Calculated properties

At the DFT (PBEsol) level, bismuth substituting for tellurium (Bi_Te) (site 5 of 7) in Cd5Zn2Te7 [R3m] (1 in 21) (remark: doubtful: the moment doesn't fit the electron count, so bands are partly filled on this k-mesh) shows a computed electronic gap between occupied and empty levels of 0.000 eV and a computed widest band gap in the vicinity of the Fermi level of 0.200 eV.
At the HSE12s level, a freestanding sheet of ZrSnS4 [Pmn21] (1 layer) shows a computed minimum direct band gap of 1.875 eV.
According to DFT (PBEsol), Y6TaNbO14 [C2] has an E_form of -3.5 eV per atom.
According to HSE06+D3(BJ), tellurium substituting for selenium (Te_Se) in SbSeCl [P63mc] (1 in 18) has a computed widest band gap in the vicinity of the Fermi level of 1.347 eV and a computed electronic gap between occupied and empty levels of 1.347 eV.
At the r²SCAN+rVV10 level, the (110) face of Ba5AuAg4 [P4/mmm] (5.6 Å film) shows an electron work function of 2.2 eV.
At the PBEsol+DMFT level, RuIr3Si2 [Pmc21] shows a largest lasting magnetic moment of any d shell in the paramagnetic regime of 0.064 Bohr magnetons and a highest instantaneous on-site magnetic moment of the d electrons of 1.470 Bohr magnetons.
According to optB88-vdW, SrLaO4 [C2/m] has an E_form of -2.7 eV per atom.
According to DFT (LDA), the (001) face of RuPd2NiGe2 [P42/nmc] (12.7 Å film) has an electron work function of 5.0 eV.
According to PBEsol+U, CmCdO2 [P4/mmm] (remark: doubtful: the cell and its end members may not have kept one structure) has a CmO–CdO mixing enthalpy (both reference phases in space group Fm-3m) of -51.18 meV atom⁻¹.
According to DFT (r2SCAN), selenium substituting for tellurium (Se_Te) in SnTe2 [Pa-3] (1 in 16) has an a of 7.545 Å, a mean dopant–neighbour distance over the 4 closest atoms of 3.007 Å and a ΔV_atom/V_atom of -2.810 %.
At the DFT (PBEsol) level, the (110) face of CaY4Rh5 [P4/mmm] (9.6 Å film) shows an electron work function of 3.6 eV.
At the hybrid DFT (HSE06) level, the (10-10) face of ScGaAl2O6 [P-3m1] (8.2 Å film) shows a computed band-gap energy of 4.1 eV.
At the DFT (LDA) level, scandium substituting for calcium (Sc_Ca) in BaCaTe4 [P4/nbm] (1 in 8) (remark: doubtful: it includes the strain energy of another functional's geometry) shows a substitution energy E_sub of 0.8 eV.
According to PET-OMat-S (machine-learned potential), Ca4AlSn3 [I4/mcm] has a GH of 24.43 GPa, a VRH Young's modulus of 60.44 GPa, a C11 of 63.74 GPa, a C12 of 30.14 GPa, a C13 of 17.88 GPa and a C33 of 85.65 GPa.
According to DFT (PBEsol), Sn substituting for Sb (site 6 of 7) in In2Al6AsSb7 [P3m1] (1 in 28) (remark: doubtful: the moment doesn't fit the electron count, so bands are partly filled on this k-mesh) has a computed electronic gap between occupied and empty levels of 0.000 eV.
At the DFT (PBEsol) level, a (311)-oriented film of IrSn2 (about 8 Å thick, with Ge for the outermost Sn) shows a mean density of states in a window of roughly ±0.2 eV centred on EF of 0.609 states/eV per atom.
According to DFT (LDA), S substituting for Se (site 4 of 4) in TiMoSe2Te2 [P3m1] (1 in 12) has a mean density of states in a window of roughly ±0.4 eV centred on EF of 0.505 states/eV per atom.
At the DFT (PBEsol) level, the (11-20) face of In3AlP4 [R-3m] (3.8 Å film) shows a mean density of states in a window of roughly ±0.2 eV centred on EF of 0.285 states/eV per atom.
According to DFT (PBEsol), TaNb3Ni4 [I4mm] has a mean density of states in a window of roughly ±0.4 eV centred on EF of 0.676 states/eV per atom, a GH of 64.69 GPa, a VRH Young's modulus of 176.4 GPa, a highest zone-center phonon frequency of the computed cell of 246.1 cm⁻¹, a TaNi–NbNi mixing energy (P4/nmm endmembers as reference) of 0.040 meV atom⁻¹ and a Poisson's ratio (Voigt–Reuss–Hill average) of 0.363.
At the DFT (r2SCAN) level, the (11-20) face of InSnSb [R3m] (4.2 Å film) shows an electron work function of 4.6 eV.
According to TASK, a freestanding sheet of W2Mo3S9Se [Cm] (1 layer) (remark: doubtful) has a CBM depth below vacuum of 3.9 eV.
According to HSEsol+SOC, ScBi3S6 [P21/m] has a computed minimum direct band gap of 1.267 eV and a hole effective mass mh* harmonically averaged over directions of 1.025 mₑ.
According to DFT (PBEsol), hafnium substituting for scandium (Hf_Sc) in Y5Sc4In4 [P-1] (1 in 8) has a mean density of states in a window of roughly ±0.4 eV centred on EF of 1.089 states/eV per atom.
At the vdW-DF-cx level, InGa4N5 [P1] shows a computed band-gap energy of 1.0 eV. In experiments on InGa4N5 (alloy, P63mc), the band gap is 2.58 eV (film, 51 nm, band-edge photoluminescence peak).